DFT results

At the r²SCAN level, TaNbO5 in C2 shows a compression modulus of 131 GPa. At the r2SCAN+rVV10 level, BaLa2PdPt2 in #62 shows a compression modulus of 68 GPa. At the r²SCAN level, MgS in #62 shows a compression modulus of 48 GPa. When MgS (Fm-3m) is measured, the bulk modulus is 78.9 GPa (powder, high-pressure equation of state). According to r²SCAN, CaAu4ZnIn in #119 has a compression modulus of 100 GPa.